Task: estimate the HSE06@PBE result for B substituting for Si in GeSiO4 (P21) (1 in 4).
Answer: calculated widest gap near the Fermi level 4.475 eV, calculated gap between filled and empty levels 1.155 eV, net spin moment of the cell 1 μB and largest spin moment on one atom 0.188 μB

Task: estimate the r2SCAN meta-GGA result for LiSbTi2S6 (No. 146).
Answer: calculated widest gap near the Fermi level 0.663 eV and calculated gap between filled and empty levels 0.663 eV

Task: estimate the DFT (PBEsol) result for zirconium incorporated on the scandium sublattice in InSc2N3 (No. 71) (1 of 10 replaced).
Answer: calculated widest gap near the Fermi level 1.016 eV and calculated gap between filled and empty levels 0.000 eV

Task: estimate the WC result for bismuth incorporated on the tellurium sublattice (next to 3 Sb) in GeSb2SeTe3 (No. 160) (1 of 12 replaced).
Answer: calculated widest gap near the Fermi level 0.256 eV and calculated gap between filled and empty levels 0.000 eV

Task: estimate the HSE06@PBE result for NaCaHSiO4 (P21).
Answer: calculated widest gap near the Fermi level 6.366 eV and calculated gap between filled and empty levels 6.366 eV

Q: What does GFN1-xTB (tight binding) give for aluminum incorporated on the silicon sublattice (site 8 of 8) in 24R-SiC (dopant: Al, 4.17%)?
A: The calculated widest gap near the Fermi level is 2.004 eV and the calculated gap between filled and empty levels is 0.000 eV.
In experiments on undoped SiC (24R, R3m), the band gap is 2.73 eV (indirect, exciton energy gap (exciton binding energy not added), low temperature, optical absorption and luminescence).

Q: What does DFT (PBE) give for sulfur incorporated on the nitrogen sublattice in beta-TaNO (dopant: S, 12.5%)?
A: The calculated widest gap near the Fermi level is 1.701 eV and the calculated gap between filled and empty levels is 0.000 eV.
In the lab, undoped TaNO (P21/c) shows a band gap of 2.5 eV (approximate value).

Q: What does HSE06@PBE give for a neutral tellurium-on-sulfur antisite defect (site 5 of 5) in ordered MoTe0.75S1.25 (No. 1) (24-site supercell)?
A: The calculated widest gap near the Fermi level is 1.145 eV and the calculated gap between filled and empty levels is 1.145 eV.

Task: estimate the DFT (PBEsol) result for phosphorus incorporated on the nitrogen sublattice (site 2 of 6) in ordered Ga0.875Al0.125N (No. 8) (1 of 24 replaced).
Answer: calculated widest gap near the Fermi level 1.881 eV and calculated gap between filled and empty levels 1.881 eV

Q: What does HSE06 hybrid DFT give for Si2GeSn (P3m1)?
A: The calculated widest gap near the Fermi level is 0.397 eV and the calculated gap between filled and empty levels is 0.397 eV.

Q: What does HSE06@PBE give for the neutral sulfur vacancy in ordered InSe0.75S0.25 (No. 156) (32-site supercell)?
A: The calculated widest gap near the Fermi level is 0.823 eV and the calculated gap between filled and empty levels is 0.823 eV.

Task: estimate the GLLB-SC result for a neutral Se interstitial in Zn2SeTe (P3m1) (36-atom cell).
Answer: calculated widest gap near the Fermi level 1.205 eV and calculated gap between filled and empty levels 1.205 eV
Experiment gives undoped ZnSe0.5Te0.5 (alloy, F-43m) a band gap of 2.12 eV.

Q: What does DFT-LDA give for a neutral Li interstitial in ZrPtSi (F-43m) (24-atom cell)?
A: The calculated widest gap near the Fermi level is 1.400 eV and the calculated gap between filled and empty levels is 0.000 eV.

Q: What does AM05 give for Sb substituting for Se in Mg2Zn2S3Se (P3m1) (under +1.6% of biaxial strain in the (0001) plane (on the ordered crystal's own axes), 1 in 4) (remark: doubtful: the moment doesn't fit the electron count, so bands are partly filled on this k-mesh)?
A: The calculated widest gap near the Fermi level is 1.161 eV and the calculated gap between filled and empty levels is 0.000 eV.

Task: estimate the DFT (PBE) result for ordered In0.5Ga0.25Al0.25N (No. 82).
Answer: calculated widest gap near the Fermi level 1.039 eV and calculated gap between filled and empty levels 1.039 eV

Task: estimate the DFT (PBEsol) result for nitrogen incorporated on the oxygen sublattice in scheelite-type ZrSiO4 (dopant: N, 3.12%).
Answer: calculated widest gap near the Fermi level 2.901 eV and calculated gap between filled and empty levels 1.036 eV
Experimentally, undoped ZrSiO4 (I41/amd) has a band gap of 7.1 eV (estimate from synchrotron-excited luminescence spectra).